First-principles data

Compound  Space group  Case  Functional  Remark  Result  experimental value
N4NbSc2Ta  P3m1  (11-20) in-plane biaxial strain of +2.4%, no out-of-plane cell relaxation  PET-OMat-S (machine-learned potential)  -  energy relative to the unstrained cell 22.33 meV/atom; mean in-plane stress, positive in tension 13.07 GPa  -
trigonal Se  P3221  -  LDA  -  shear modulus (Hill average) 26.16 GPa; Young's modulus (Hill average) 64.13 GPa; elastic constant C11 53.23 GPa; elastic constant C12 15.16 GPa; elastic constant C13 35.14 GPa  shear modulus 6.46 GPa (gray), Young's modulus 23.4 GPa (hexagonal, isotropic average of single-crystal elastic constants, ultrasonics), C11 18.7 GPa (hexagonal, single crystal, 300 K), C12 6.6 GPa (at room temperature, on a single crystal), C13 26.2 GPa (hexagonal, single crystal, 300 K)
CdIMnP  Cm  +2% (001) biaxial strain  PBEsol  doubtful  lattice constant c 7.864 Å; shortest distance from P to its first shell of neighbours 2.339 Å; strain normal to the (001) plane -1.001 %  -
Cl3Cr2F3  -  nanosheet, +0.8% in-plane uniaxial strain perpendicular to the shortest lattice vector  PBE  doubtful  ionization energy 6.30 eV  -
FeO  I-4m2  at a pressure of 3 GPa  LDA  doubtful  density of states within about 0.4 eV of the Fermi level 1.056 states/eV per atom; largest spin moment on one atom 2.065 μB  FeO (Fm-3m): ordered moment 4.03 μB (for Fe, for the composition Fe₀.₉₉O, at 8 K, by neutron diffraction, on a powder)
BaSe3  P-42_1m  under uniaxial strain of +1.5% in the [100] direction  PET-OMat-S (machine-learned potential)  -  volume 29.8 Å³/atom  unstrained BaSe3 (P-421m): volume 28.15 Å³/atom (diffraction)
HfTaC  R3m  -  PBEsol  -  calculated band gap 0.00 eV  -
As4BaO12Sr  P2/m  fixed BaSrSb4O12 cell  HSE06@PBE  -  calculated band gap 2.79 eV  -
Ge3N4  I-43d  -  HSE06@PBE  -  calculated band gap 2.98 eV  -
Fe3Co  Pmm2  on the lattice of Ru3Co  rSCAN  -  density of states within about 0.2 eV of the Fermi level 0.520 states/eV per atom; mean Fermi velocity 4.474 10⁵ m/s; spin polarisation near the Fermi level -49.55 %; largest spin moment on one atom 2.934 μB  -
rock-salt CoO  -  -  MS2  not the ground state  density of states within about 0.2 eV of the Fermi level 2.189 states/eV per atom; mean Fermi velocity 1.178 10⁵ m/s; spin polarisation near the Fermi level -71.10 %; largest spin moment on one atom 2.336 μB  ordered moment 3.7 μB (rock salt, for Co)
Mo2N3Zr  Immm  -  r2SCAN  -  calculated band gap 0.00 eV  -
Al5In3P8  Cm  -  GFN1-xTB (tight binding)  without LO-TO splitting  top optical phonon 405 cm-1  -
AgFeO2  Cmcm  -  PET-OMat-S (machine-learned potential)  -  volume 12.9 Å³/atom  AgFeO2 (R-3m): volume 12.39 Å³/atom (diffraction)
pyrochlore O7Pb2Ta2  Fd-3m  at a pressure of 6 GPa  AM05  -  mean electron mass 0.96 m_e  -
CoNiRu2  R-3m  -1.2% (11-20) biaxial strain  PBEsol  -  volume 11.8 Å³/atom  -
Be3Ga  P-6m2  -  MACE-MPA-0 (machine-learned potential)  doubtful: it relaxed to a cell whose proportions differ from the given one's by over 8%  lowest optical phonon at the zone centre (negative if imaginary) 113.3 cm⁻¹  -
Ge2InS5Sb  -  nanosheet  HSE06  -  calculated smallest direct gap 1.225 eV  -
S8SnV3  -  nanosheet  optB86b-vdW  doubtful  density of states within about 0.2 eV of the Fermi level 0.550 states/eV per atom  -
HfNbTi2O8  Cmm2  +4.5% shear strain between [100] and [001]  WC  -  largest spin moment on one atom 0.212 μB  -
HgS2Zn  P3m1  -  SevenNet-0 (machine-learned potential)  -  energy of formation -0.43 eV/atom  -
Cd2MgTe3  P3m1  under uniaxial strain of +2.4% in the [11-20] direction  HSE06@PBE  -  calculated smallest direct gap 1.714 eV  -
CoMoRu2  P4/mmm  fixed NbRu2Co cell  PBE  -  calculated band gap 0.00 eV  -
S2SnTe2Zr  -  nanosheet, both in-plane lattice constants changed by +1.5%  PBE  -  calculated band gap 0.00 eV  -
O6Sn2TiZr  P4/mmm  at a pressure of 4 GPa  PBEsol  -  volume 12.8 Å³/atom  -
ilmenite-type MnNiO3  R-3  under uniaxial strain of +3% in the [1-100] direction  PBE  not the ground state; doubtful: the gap is so narrow that the bands may be inverted  mean electron mass 2.33 m_e  -
Ti4H5  P-42m  -  SCAN  -  density of states within about 0.2 eV of the Fermi level 0.530 states/eV per atom  -
Hf2SnSiO8  I-4m2  -  PBE  -  mean electron mass 0.55 m_e  -
Cd5Mg3S7Se  R3m  -  PET-MAD-S 1.6 (machine-learned potential)  -  energy of formation -1.12 eV/atom  -
CoCu  P-6m2  +1.6% biaxial strain in the (10-10) plane  SCAN  -  net moment 0.90 μB/atom  -
AsGa4P2Sb  Pmm2  -1% (100) biaxial strain  PBE  -  lattice constant a 4.080 Å; lattice constant b 8.042 Å; lattice constant c 5.678 Å; density 4.791 g/cm³; mean distance to the nearest neighbour 2.441 Å; shortest distance from P to its first shell of neighbours 2.407 Å  -
V2Nb4C3  P-3m1  -  r2SCAN  -  volume 13.2 Å³/atom  -